| crystal | space group | method | remark | result | lab value |
|---|---|---|---|---|---|
| GdAuAs2 | Cmce | DFT-r2SCAN | the magnetic order is undecided | magnetic moment 0.00 μ_B/atom | - |
| KBF2(OH)2 | Fdd2 | an optimally tuned hybrid (PBE-based) | - | calculated Eg,dir − Eg,fund (OT hybrid functional) 0.00 eV; optimally tuned αSR 42.6 %; Wannier function spread (tuning orbital) 1.11 Å² | - |
| KMo2F7 | Fm-3m | r²SCAN+U | - | volume per atom 13.9 Å3/atom | - |
| La2Ni2O5 | P4/mmm | DFT-r2SCAN | - | magnetic moment 0.00 μ_B/atom | - |
| CeNiC2 | Amm2 | DFT-r2SCAN | - | formation enthalpy -0.34 eV per atom | - |
| double perovskite lanthanum nickel manganite | P2_1/c | DFT-HSE06 | - | formation enthalpy -2.69 eV per atom | - |
| KHSO4 (potassium bisulfate) | P2_1 | DFT-r2SCAN | - | volume per atom 13.8 Å3/atom | KHSO4 (Pbca): volume 13.95 Å³/atom (diffraction) |
| Li2Mn4CdAs4 | Pmm2 | DFT-r2SCAN | - | formation enthalpy -0.54 eV per atom | - |